Calculations on ordered Mg₀.₅Hg₀.₅GeP₂ (I-4, #82) with MS-PBEl yield a computed electronic band gap of 1.28 eV.

Calculations on La₃Au₂ (R-3c, #167) with PET-OMAD-S (machine-learned potential) yield an E_f of -0.66 eV per atom.

Calculations on B₃AlSb₄ (Amm2, #38) with r2SCAN yield a vt (polycrystal) of 3.353 km/s and a Debye temperature ΘD from the average sound velocity of 399.6 K.

With rev-vdW-DF2, we obtain for POI₃ (Pmn2₁, #31) (+1.5% uniaxial strain along [001], other dimensions held) an E_strain of 0.110 meV/atom and a uniaxial stress σ (positive in tension) of 0.123 GPa.

Calculations on SrPS₄ (P-1, #2) with MACE-MPA-0 (machine-learned potential) yield a volume per atom of 26.5 A^3/atom.

With PBEsol, we obtain for TaMoW6 (Cmmm) a lowest zone-centre optic mode frequency (negative when imaginary) of 140.9 cm⁻¹.

Calculations on BaPbTa₂O₆ (P4/mmm, #123) with r2SCAN+rVV10 yield an E_f of -2.78 eV per atom.

Calculations on Ag₂CuIn₂ (C2/m, #12) (-1.5% biaxial strain in the (010) plane) with r2SCAN yield a longest Cu bond length in the first coordination shell of 2.707 angstrom and a relative change in the (010) interplanar spacing of 1.288 %.

With r2SCAN, we obtain for Sr₂TiRuO₆ (Fm-3m, #225) a bulk elastic modulus of 193 GPa.

Calculations on Li₃Cu₃P₂S₈ (P1, #1) with r2SCAN (remark: doubtful: two programs disagree under PBEsol) yield an electron band mass of 1.18 m_e.

Calculations on YTiNbIr₂ (I-4m2, #119) with PET-OMAD-S (machine-learned potential) yield an E_f of -0.63 eV per atom.

With MS0, we obtain for ordered Ba₀.₅Sr₀.₅NiSn (Cm, #8) a density of states within about 0.2 eV of the Fermi energy of 0.564 states/eV per atom.

With PBEsol, we obtain for Ir₃AgCu₄ (Cm, #8) (-1% biaxial strain in the (001) plane) a density of states within about 0.2 eV of the Fermi energy of 1.045 states/eV per atom, an E_strain of 2.560 meV/atom and an average of the two in-plane principal stresses (tension taken as positive) of -3.245 GPa.

Experiment gives UPt2Si2 (P4/nmm) an ordered moment of 1.67 μB (for U). Calculations on UPt₂Si₂ (I4/mmm, #139) with r2SCAN yield a highest spin moment of any atom of 2.330 μB.

Measurements on unstrained NbSe2 (P-6m2) find a volume of 21.56 Å³/atom (diffraction). With r2SCAN+D3(BJ), we obtain for 1T-niobium diselenide (+1.2% uniaxial strain along [11-20]) a volume per atom of 22.0 A^3/atom.

With MS-PBEl, we obtain for Pt₃Ge (P6₃/mmc, #194) a density of states within about 0.2 eV of the Fermi energy of 0.737 states/eV per atom.